Q: What does Stillinger-Weber (force field) give for wurtzite zinc telluride (space group P63mc)?
A: The elastic constant C44 is 18.48 GPa.

Q: What does GGA-PBEsol give for TaNb5As2P4 (space group Imm2) (+1% uniaxial strain along [001])?
A: The lattice constant a is 3.332 Å, the lattice constant b is 3.361 Å, the lattice constant c is 34.58 Å, the density is 7.885 g/cm³, the mean distance to the nearest neighbour is 2.534 Å and the shortest distance from Ta to its first shell of neighbours is 2.526 Å.

Task: estimate the GGA-PBE result for Nb2CrN3 (space group P-6m2) (at 4 GPa).
Answer: density of states within about 0.2 eV of the Fermi level 0.447 states/eV per atom

Q: What does r²SCAN give for Rb2LiSbI6 (space group Fm-3m)?
A: The energy of formation is -1.24 eV/atom.

Task: estimate the GGA-PBE result for ScSi2NbO8 (space group I-4m2) (+3.6% biaxial strain in the (001) plane).
Answer: volume 11.2 Å³/atom

Q: What does GGA-PBE give for LaSc2BO6 (space group R32)?
A: The hole mass (harmonic mean over directions) is 1.661 m_e.

When unstrained TiO2 (phase not stated) is measured, the band gap is 3.1 eV (298 K).
Task: estimate the GFN1-xTB (tight binding) result for titanium dioxide (space group Fd-3m) (-1.5% biaxial strain in the (001) plane).
Answer: calculated band gap 3.17 eV

Q: What does non-SCC DFTB (tight binding) give for beta-cristobalite silica (space group I-42d) (+1% biaxial strain in the (001) plane)?
A: The energy relative to the unstrained cell is 0.344 meV/atom and the mean in-plane stress, positive in tension is 0.398 GPa.

Q: What does r²SCAN give for CdZnTe2 (space group P-4m2) (-1.5% uniaxial strain along [100])?
A: The energy relative to the unstrained cell is 1.344 meV/atom and the uniaxial stress, positive in tension is -0.842 GPa.

Task: estimate the r²SCAN result for Hf4ZrN5 (space group R-3m) (at 15 GPa).
Answer: density of states within about 0.2 eV of the Fermi level 0.301 states/eV per atom

Q: What does vdW-DF give for KCNSe (space group Pbcm)?
A: The volume is 24.6 Å³/atom.

As measured, unstrained LiCrS2 (P-3m1) has an ordered moment of 2.26 μB (for Cr, powder neutron diffraction).
Q: What does r²SCAN give for LiCrS2 (space group P-3m1) (on the lattice of LiTiS2)?
A: The largest spin moment on one atom is 2.977 μB.

Task: estimate the vdW-DF-C09 result for CoCu (space group Pm-3m).
Answer: net moment 0.72 μB/atom

Q: What does WC give for MgCu2HfO4 (space group P-6m2) (remark: doubtful: it includes the strain energy of another functional's geometry)?
A: The energy of formation is -1.72 eV/atom.

Task: estimate the optB88-vdW result for VSnS4 (space group P-3m1) (+0.5% uniaxial strain along [1-100]).
Answer: density of states within about 0.2 eV of the Fermi level 0.332 states/eV per atom, spin polarisation near the Fermi level 89.48 % and largest spin moment on one atom 1.208 μB

Task: estimate the GGA-PBE result for TaZrN2 (space group P-6m2).
Answer: volume 11.6 Å³/atom

Q: What does GGA-PBE give for NbSi5C6 (space group P3m1)?
A: The energy of formation is -0.12 eV/atom.

Q: What does GGA-PBE give for TaSbO5 (space group Cmcm) (at 4.5 GPa)?
A: The volume is 17.6 Å³/atom.

Q: What does PBE+D3(BJ) give for Tl2Al2SSe3 (space group P3m1) (remark: doubtful)?
A: The hole mass (harmonic mean over directions) is 0.219 m_e.

Task: estimate the SCAN result for Ti3Ir3GeSi2 (space group P-62m).
Answer: calculated band gap 0.00 eV

When unstrained PbS0.5Se0.5 (alloy, Fm-3m) is measured, the band gap is 0.33 eV (300 K).
Task: estimate the HSE result for ordered PbS0.5Se0.5 (space group R-3m) (-0.5% uniaxial strain along [1-100]).
Answer: calculated band gap 0.89 eV

Q: What does GW (G0W0@PBE) give for ordered Mg0.5Zn0.5Cl2 (space group P2/m)?
A: The calculated band gap is 6.48 eV.

Q: What does GGA-PBE give for Pb2GeSn (space group P3m1) (remark: doubtful)?
A: The lattice constant a is 4.219 Å, the lattice constant c is 9.184 Å and the mean distance from the Pb site to its 4 nearest neighbours is 3.212 Å.

Q: What does GGA-PBE give for rock-salt YAs (space group Fm-3m)?
A: The density of states within about 0.2 eV of the Fermi level is 0.110 states/eV per atom, the shear modulus (Hill average) is 52.14 GPa, the Young's modulus (Hill average) is 127.4 GPa, the elastic constant C11 is 179.8 GPa, the elastic constant C12 is 24.62 GPa and the elastic constant C44 is 39.75 GPa.

Q: What does DFT-LDA give for CoNiCu2 (space group P4mm) (-1.2% biaxial strain in the (001) plane)?
A: The net moment is 0.45 μB/atom.

Q: What does GGA-PBEsol give for ordered Ga0.5Al0.5Sb (space group P3m1) (-1.5% biaxial strain in the (10-10) plane)?
A: The volume is 28.3 Å³/atom.

Q: What does PBE+D3(BJ) give for BiSbTe3 (space group R3m)?
A: The energy of formation is -0.18 eV/atom.

Q: What does PET-OMAD-S (machine-learned potential) give for CaPbTi2O6 (space group P4mm) (+1.2% uniaxial strain along [110])?
A: The volume is 12.1 Å³/atom.

Task: estimate the PET-MAD-S 1.6 (machine-learned potential) result for LiZnF3 (space group Cmcm).
Answer: energy of formation -2.78 eV/atom

Q: What does GGA-PBEsol give for Ga4P2AsSb (space group I-4) (-0.8% biaxial strain in the (110) plane) (remark: doubtful)?
A: The mean electron mass is 0.08 m_e.

When CdSe (P63mc) is measured, the Poisson's ratio is 0.37, the longitudinal speed of sound is 3.68 km/s (polycrystal, 295 K, ultrasonic pulse-echo), the transverse speed of sound is 1.59 km/s and the Debye temperature is 182 K.
Task: estimate the r²SCAN result for zinc-blende cadmium selenide.
Answer: Poisson's ratio (Hill average) 0.367, longitudinal speed of sound in a polycrystal 3.629 km/s, transverse speed of sound in a polycrystal 1.666 km/s and elastic Debye temperature 182.4 K

Q: What does HSE06@PBE give for a freestanding sheet of molybdenum disulfide (-1.2% biaxial strain in its plane)?
A: The calculated smallest direct gap is 2.347 eV.